First-principles data

Crystal; Symmetry; System; experiment; Method; Remark; Result
Cr2SeTe; Amm2; -; -; GGA-PBEsol; -; ΔHf -0.06 eV per atom
VB₂; P6₃/mmc; -; VB2 (P6/mmm): formation enthalpy = -48.7 kcal/mol (298 K); GGA-PBEsol; -; ΔHf -0.69 eV per atom
HfGe₄SiN₈; R3m; -; -; GLLB-SC; -; effective mass of electrons 0.22 mₑ
CrFe2CoNi8; P4/mmm; -; -; GGA-PBE; -; "near-Fermi-level density of states (DOS, window half-width ≈ 0.4 eV) 1.060 states/eV per atom; spin polarization ratio near the Fermi energy -15.30 %; max. atomic spin moment ms 2.945 μB"
rocksalt ZnO; -; -; ZnO (P63mc): volume = 11.90 Å³/atom (293 K, diffraction); revPBE; -; cell volume per atom 10.4 Å³ per atom
WRe3O12; Pmm2; +1.6% uniaxial strain along [100]; -; rVV10; -; "energy relative to the unstrained structure 2.450 meV per atom; longitudinal stress in uniaxial tension (+) or compression (−) 3.674 GPa"
FePd2Pt; Pmmm; -; -; PET-OMat-S (machine-learned potential); -; cell volume per atom 14.2 Å³ per atom
YAlO3; R-3; +1% biaxial strain in the (0001) plane; unstrained YAlO3 (P63/mmc): volume = 12.34 Å³/atom (diffraction); GGA-PBEsol; -; cell volume per atom 11.3 Å³ per atom
NaCrGe2O6; C2/c; -; -; r²SCAN; -; max. atomic spin moment ms 2.880 μB
Ni2AuSn; P4/mmm; -; -; PET-OMat-S (machine-learned potential); -; "C44 70.59 GPa; isotropic Poisson ratio (VRH) 0.367; longitudinal wave velocity of the polycrystalline aggregate 4.077 km/s; vt (polycrystal) 1.868 km/s; Debye characteristic temperature from elastic data 255.1 K"
Tl4As3; R-3m; -; -; GGA-PBEsol; -; "ρ 9.727 g cm⁻³; mean nearest-neighbour (NN) spacing 2.875 angstrom; lattice parameter a 4.146 angstrom; cell length c 35.86 angstrom; Tl-site bond distance averaged over the first neighbor shell 2.891 angstrom"
Bi2InGaO6; P-6m2; -; -; BLYP; -; effective mass of electrons 0.40 mₑ
calcite LuBO3; R-3c; -; -; GGA-PBE; -; εs 12.3
cubic SrTiO₃; -; -; band gap = 3.25 eV (perovskite, ellipsometry); PBE0; -; theoretical Eg 4.06 eV
Ga7PAs6; R3m; -2.4% biaxial strain in the (0001) plane; -; GGA-PBE; -; strain component in the direction normal to (0001) 1.034 %
WMo₅; P2/m; uniaxially strained by -1.5% along [100]; -; GGA-PBEsol; doubtful; energy relative to the unstrained structure 3.378 meV per atom